Crystal; Symmetry; Case; Functional; Remark; Result; measured
rhombohedral Ti2PTe2; #166; -; r2SCAN; -; "density 5.52 g/cm³; energy above competing phases -9 meV/atom; cohesive energy 4.49 eV/atom; states at Fermi level 0.39 per eV per atom"; -
rhombohedral barium carbonate; #160; -; r2SCAN, for one domain at 0 K; -; size of the longitudinal piezoelectric coefficient d along c 23.4 pC/N; -
monoclinic Ba2EuS7; #5; -; the learned potential PET-OMATPES, at its own relaxed structure and not DFT's; -; "volume in a learned potential, at its own relaxed structure 26.03 Å³ per atom; formation energy in a learned potential, at its own relaxed structures -1.458 eV per atom; energy above rivals in a learned potential, at its own relaxed structures 98 meV per atom"; -
tetragonal barium metatantalate; #123; -; r2SCAN; -; "density 7.77 g/cm³; energy above competing phases 56 meV/atom; cohesive energy 7.12 eV/atom"; BaTa2O6 (hexagonal, P6/mmm): density = 7.65 g/cm³ (experimental density)
rhombohedral potassium hexafluoroarsenate; #148; -; r2SCAN+rVV10; without LO-TO splitting; top optical phonon 691 cm-1; highest zone-centre phonon = 703 cm⁻¹ (powder, infrared absorption)
hexagonal LaBe2; #191; -; r2SCAN+rVV10; -; net moment 0.4 μB/atom; -
tetragonal KHBr2; #127; -; r2SCAN+rVV10; -; energy of formation -1.1 eV/atom; -
anatase-type zirconia; -; -; r2SCAN; -; net moment 0.0 μB/atom; -
3R-ZrCl2; R3m; -; r2SCAN; -; "holes' distance to the next band at their edge 3.00 eV; electrons' least distance to the next band, among the states near their edge 0.53 eV; holes' least distance to the next band, among the states near their edge 3.00 eV; mean mass of the heavier carrier in r2SCAN 0.86 mₑ; contrast between the electrons' and the holes' directions in r2SCAN 8.7"; -
tetragonal Cd4P2Se; #137; gap: HSE06, wavelength: 589, thickness: 500; r2SCAN with independent particles and HSE06's gap, at 589 nm; -; "refractive index at 589 nm 3.67; birefringence at 589 nm 0.240"; -
rhombohedral TlMg2TaO6; #146; -; r2SCAN, averaged at 300 K; -; mean hole mass 2.23 mₑ; -
triclinic Mo2O6·H2O; #2; -; r2SCAN+rVV10; -; "lowest optical vibration 69 cm⁻¹; highest vibration at Γ, with the longitudinal shift 3607 cm⁻¹"; -